Simulation summary

CoNiSi (Pnma) | PET-OMat-S (machine-learned potential) | volume 10.8 Å³/atom
cubic SrCd (No. 221), neutral N interstitial, supercell of 32 atoms | PBEsol | density of states within about 0.4 eV of the Fermi level 0.714 states/eV per atom
rhombohedral lanthanum scandate (No. 167) | PBEsol | energy of formation -3.62 eV/atom
trigonal Nb4CNS2 (No. 164) | PBE | energy of formation -0.89 eV/atom
monoclinic Ga2Al2P3As(010) slab (No. 8), thickness t = 3.9 Å | HSE06@PBE | ionization energy 6.28 eV
rhombohedral InGaO3 (No. 155), neutral Ga-on-In antisite, supercell of 40 atoms | PBE0@PBE | calculated widest gap near the Fermi level 3.872 eV | calculated gap between filled and empty levels 3.872 eV; vs observed: undoped InGaO3 (β-Ga2O3 type, C2/m): band gap 3.3 eV (approximate)
monoclinic MgHg4S5 (No. 8), In-on-Hg substitution (site 1 of 4), 1/12 substitution | PET-OMat-S (machine-learned potential) | substitution energy -1.02 eV
hexagonal InGaS2 (No. 186) | PBE+D3(BJ) | lattice constant a 3.721 Å | lattice constant c 15.88 Å | density 4.338 g/cm³ | mean distance to the nearest neighbour 2.441 Å | mean spacing of the layers 7.937 Å
monoclinic selenium disulfide (No. 5), neutral Li interstitial, supercell size: 24 atoms, chemical potential limit: Se-rich | PBE+D3(BJ) | defect formation energy -0.76 eV
tetragonal LaCuSbO(101) slab (No. 129), thickness t = 7.6 Å | PBE | surface energy 0.63 J/m2
trigonal TaWAl10 (No. 149), neutral missing Al atom (site 1 of 5), vs. pure elements, 36 atoms/cell | r2SCAN | defect formation energy 2.27 eV
hexagonal RuIr(11-20) slab (No. 187), thickness t = 8.1 Å | PBEsol | surface energy 3.70 J/m2
tetragonal Hg5Se4Te(100) slab (No. 119), thickness t = 8.8 Å | PBEsol | surface energy 0.18 J/m2
orthorhombic RuNbO4 (No. 22) | PBEsol+U | largest spin moment on one atom 0.185 μB
ScInAl2O6 (R3), neutral Sc vacancy, 40-atom cell | PBEsol | net spin moment of the cell 3 μB | largest spin moment on one atom 0.372 μB
tetragonal LaNi2P2 (No. 139), Co-on-Ni substitution, 1/10 substitution | PBE | lattice constant a 4.003 Å | lattice constant c 9.686 Å | mean distance from the doped site to its 4 nearest neighbours 2.276 Å | change in volume per atom -0.023 %
silica, thin film exposing the (001) face, ≈9 Å thick, O → Se substitution at the outermost O sites | PBE | calculated smallest direct gap 2.459 eV
monoclinic rhodium silicide (No. 14) | PET-MAD-S 1.6 (machine-learned potential) | volume 13.2 Å³/atom; vs observed: volume 13.04 Å³/atom (diffraction)
rhombohedral InGa4Sb5(11-20) slab (No. 160), thickness t = 6.7 Å | PBEsol (remark: doubtful: it includes the strain energy of another functional's geometry) | surface energy 0.55 J/m2
cubic thallium tantalum selenide (No. 217) | PBE (remark: doubtful) | hole mass (harmonic mean over directions) 1.043 m_e
rhombohedral BiInSe3 (No. 160), two-dimensional (2D) nanosheet, 1-layer | PBEsol+D3(BJ) (remark: doubtful: it includes the strain energy of another functional's geometry) | energy of formation -0.31 eV/atom
hexagonal AlInO3(10-10) slab (No. 194), thickness t = 5.6 Å | r2SCAN | surface energy 1.02 J/m2
rhombohedral GeSb2Se2Te2 (No. 160), neutral missing Te atom (next to 3 Ge and 3 Sb), vs. pure elements, 28 atoms/cell | LDA (remark: doubtful: it includes the strain energy of another functional's geometry) | defect formation energy 1.75 eV
CsCl-type rubidium bromide(110) slab (No. 221), thickness t = 8.6 Å | PBE+D3 | ionization energy 5.23 eV